- C₇H₆N₄Se [P1̄, triclinic]: TASK computed smallest direct gap 2.095 eV
- xenon (Xe) [Fm3̄m, cubic]: LDA computed smallest direct gap 5.825 eV [measured: Xe (solid, Fm-3m): band gap 9.3 eV (55 K)]
- C₁₂H₃₂N₂O₉ [C2, monoclinic]: optB88-vdW computed smallest direct gap 4.404 eV
- KLi2LaI6 [R3]: sX-LDA computed smallest direct gap 3.964 eV
- Ag₂CdS₂Se₂Si [C2, monoclinic], (001)-plane biaxial strain: -0.8%: HSE06 computed smallest direct gap 1.885 eV, median energy of the optical transitions 6.539 eV
- WO3 [P-421m], -0.8% uniaxial strain along [001]: M06-SX computed smallest direct gap 3.072 eV [measured: unstrained WO3 (P21/c): smallest direct gap 3.5 eV (direct optical gap, photoelectrochemical)]
- ZrSn2S6 [R-3]: MS1 computed smallest direct gap 1.297 eV
- Be₂CdMgS₄ [P3m1, trigonal]: HSE06 computed smallest direct gap 3.252 eV, shear modulus (Hill average) 25.78 GPa, Young's modulus (Hill average) 69.00 GPa, elastic constant C11 102.8 GPa, elastic constant C12 46.64 GPa, elastic constant C13 45.68 GPa
- N₃PSi₂ [P2₁, monoclinic]: DD-RSH-CAM computed smallest direct gap 3.638 eV, median energy of the optical transitions 7.803 eV
- GeI3 [R-3], at 8 GPa: PBE0 computed smallest direct gap 3.084 eV
- GaInLi₂Se₄ [I4̄2m, tetragonal]: SOGGA computed smallest direct gap 0.823 eV
- β-silver orthovanadate: r2SCAN computed smallest direct gap 1.127 eV
- Cd₂Se₃Te₂Zn₃ [R3m, rhombohedral], at 1 GPa: r2SCAN computed smallest direct gap 0.402 eV
- anatase-type zirconium oxide: HSE06 computed smallest direct gap 5.811 eV [measured: ZrO2 (monoclinic, P21/c): smallest direct gap 5.3 eV (electron energy loss spectroscopy)]
- CuNbO₃ [P2₁/c, monoclinic], +2% biaxial (001) strain at constant perpendicular cell length: WC computed smallest direct gap 0.923 eV [measured: unstrained CuNbO3 (C2/m): smallest direct gap 2.09 eV (powder, diffuse reflectance)]
- AgPbOBr [P4/nmm]: DD-RSH-CAM computed smallest direct gap 2.000 eV
- Ge2H6O2S [Cmcm]: HSE06+D3 computed smallest direct gap 4.346 eV, hole mass (harmonic mean over directions) 1.540 m_e
- dicalcium germanate (Ca₂GeO₄) [I4/mmm, tetragonal], at 16 GPa: DD-RSH-CAM computed smallest direct gap 8.279 eV
- calcium selenite (CaSeO₃) [P2₁/c, monoclinic], +1.5% biaxial (010) strain at constant perpendicular cell length: LDA computed smallest direct gap 4.297 eV
- GaO₃Y [Pm3̄m, cubic], at the lattice parameters of LaGaO₃: DD-RSH-CAM computed smallest direct gap 5.764 eV
- Ba2TlNbO6 [R-3]: r2SCAN computed smallest direct gap 2.830 eV
- Al₂S₂Se₃ [Cm, monoclinic], at the lattice parameters of In₂Se₃S₂: HSE06+D3(BJ) computed smallest direct gap 2.272 eV
- AlInS₂Se [Cmc2₁, orthorhombic], (010)-plane biaxial strain: -1.5%: r2SCAN+D3(BJ) computed smallest direct gap 2.352 eV
- ordered Cd₀.₅Zn₀.₅Se [P3m1, trigonal]: PBEsol computed smallest direct gap 0.626 eV [measured: Cd0.5Zn0.5Se (alloy, F-43m): band gap 2.1 eV (experimental value quoted from Adachi's 2009 compilation)]
- O₁₀Sr₄Zr₃ [I4/mmm, tetragonal], +2% [100] uniaxial strain: SCAN computed smallest direct gap 3.964 eV
- Al₅As₆Ga [Pmm2, orthorhombic], (001)-plane biaxial strain: +2.4%: GW (G0W0@PBE) computed smallest direct gap 1.613 eV
- C4H8N3O4As [P1], at 0.5 GPa: HSE06+D3(BJ) computed smallest direct gap 4.627 eV
- SnZnS2 [P63mc], on the lattice of SnZnSe2: HSE06 computed smallest direct gap 1.950 eV
- In3AlO6 [Cmc21], on the lattice of Lu3AlO6: M06-SX computed smallest direct gap 2.077 eV
- AgCNS [C2/c], -3% uniaxial strain along [100]: HSE06 computed smallest direct gap 3.843 eV
- ferric antimonate (FeSbO₄) [I4₁md, tetragonal], AFM, alternating (001) planes: mBEEF computed smallest direct gap 1.527 eV
- CdInGaGeN4 [I-4], -3% uniaxial strain along [100]: r2SCAN computed smallest direct gap 1.007 eV